Compound & Space group & Case & Theory & Remark & Result & experimental value \\
\hline
PdIn$_2$ & - & slab cut parallel to the (111) plane, around 7 angstroms thick, outermost indium swapped out for aluminum & DFT-HSE06 & doubtful & density of states within about 0.2 eV of the Fermi level 0.337 states/eV per atom & - \\
MgGa$_8$ & I4/mmm, no. 139 & - & vdW-DF3-opt2 & - & volume 18.5 Å³/atom & - \\
SrGa$_5$ & P6/mmm, no. 191 & (10-10)-oriented surface, 11.8-Å-thick slab & DFT-r2SCAN & - & work function 4.12 eV & - \\
Mg$_2$CdZn$_3$S$_6$ & Cm, no. 8 & neutral Cd self-interstitial (Cd$_{\mathrm{i}}$), pure-element reservoirs, 24-atom supercell & r²SCAN+SOC & - & formation energy 3.35 eV & - \\
BaIrCu & C2/m, no. 12 & - & DFT-PBEsol & - & volume 23.6 Å³/atom & - \\
In2Ti2O7 & C2/m & (110) surface, 5.2 Å film & MS-B86bl & - & electron affinity 3.75 eV & - \\
PtAu & Cmmm, no. 65 & (100)-oriented surface, 5.6-Å-thick slab & DFT-PBEsol & doubtful & density of states within about 0.2 eV of the Fermi level 0.837 states/eV per atom & - \\
LaNiAs$_2$ & P4/nmm, no. 129 & (100)-oriented surface, 7.9-Å-thick slab & mBEEF & doubtful: it includes the strain energy of another functional's geometry & surface energy 0.79 J/m2 & - \\
Zr$_{10}$Si$_7$ & P-31m, no. 162 & W on the Zr site (W$_{\mathrm{Zr}}$) (site 1 of 3), 1 of 30 replaced & DFT-r2SCAN & - & density of states within about 0.4 eV of the Fermi level 0.508 states/eV per atom & - \\
anatase (TiO$_2$) & - & - & DFT-HSE06 & - & calculated band gap 3.71 eV & band gap 3.2 eV (anatase) \\
Ca$_6$NbO$_8$ & I4/mmm, no. 139 & neutral Nb self-interstitial (Nb$_{\mathrm{i}}$), 30-atom host supercell & DFT-r2SCAN & - & density of states within about 0.4 eV of the Fermi level 0.338 states/eV per atom & - \\
CdZn$_3$S$_4$ & Cm, no. 8 & (010)-oriented surface, 9.6-Å-thick slab & Stillinger-Weber (force field) & - & surface energy 1.09 J/m2 & - \\
TiV3C2P2 & P3m1 & (11-20) surface, 6.1 Å film & DFT (LDA) & - & density of states within about 0.2 eV of the Fermi level 0.707 states/eV per atom & - \\
Ca$_2$Cu$_3$ZnGa$_4$ & P-4m2, no. 115 & Sn on the Ga site (Sn$_{\mathrm{Ga}}$) (site 3 of 3), 1 of 16 replaced & DFT-r2SCAN & doubtful: the cells may differ in a second way, such as a distortion that only some of them made, so their differences needn't come from the stated change & substitution energy -0.03 eV & - \\
K$_5$H$_3$F$_2$ & C2/m, no. 12 & (010)-oriented surface, 7.7-Å-thick slab & PBEsol+D3 & - & surface energy 0.49 J/m2 & - \\
AgI & P63mc & neutral I vacancy (site 2 of 2), 32-atom cell, I-rich & DFT (LDA) & doubtful: it includes the strain energy of another functional's geometry & formation energy 3.41 eV & - \\